| formula | space group | system | method | remark | result | lab value |
|---|---|---|---|---|---|---|
| ScTiIr | P-62m | - | PBEsol | without LO-TO splitting | highest zone-center phonon frequency 312 cm-1 | - |
| In3GaS4Te2 | P1 | - | PBEsol | doubtful | static dielectric constant 13.1 | - |
| ordered PbSe0.6Te0.4 | Immm | P = 1 GPa | GFN1-xTB (tight binding) | - | volume 27.3 Å³/atom | - |
| Sr2Ca2Zn2BiAs3 | Cm | - | r2SCAN | - | mean distance from As to its 2 nearest neighbours 2.636 Å; mean distance from Bi to its 2 nearest neighbours 2.726 Å | - |
| Mg3Cu2Ag3 | P-62m | - | SevenNet-0 (machine-learned potential) | - | volume 17.2 Å³/atom | - |
| pyrite-type PtSb2 | Pa-3 | -2.25% biaxial strain in the (001) plane | r2SCAN | without LO-TO splitting | highest zone-center phonon frequency 210 cm-1 | unstrained PtSb2 (Pa-3): highest zone-centre phonon 202 cm⁻¹ (single crystal, 295 K, far-infrared reflectivity) |
| Nb5Mo | Cmmm | - | HSEsol | doubtful: differences from other cells or methods may come from unequal k-meshes, smearings or other settings | density of states within about 0.2 eV of the Fermi level 0.851 states/eV per atom | - |
| AuHg2AlS4 | I-42m | - | SOGGA11-X | - | computed smallest direct gap 2.763 eV | - |